Computed values

DFT-HSE06 predicts that double perovskite CdO6Sr2Te has a computed band gap of 3.6 eV. When it is measured, the band gap is 3.8 eV (powder, diffuse reflectance).
GW (G₀W₀@r2SCAN) predicts that tetragonal SrSnO3 (I4/mcm) (start: r²SCAN) has a computed band gap of 4.1 eV. When SrSnO3 (perovskite, Pnma) is measured, the optical gap is 4.06 eV.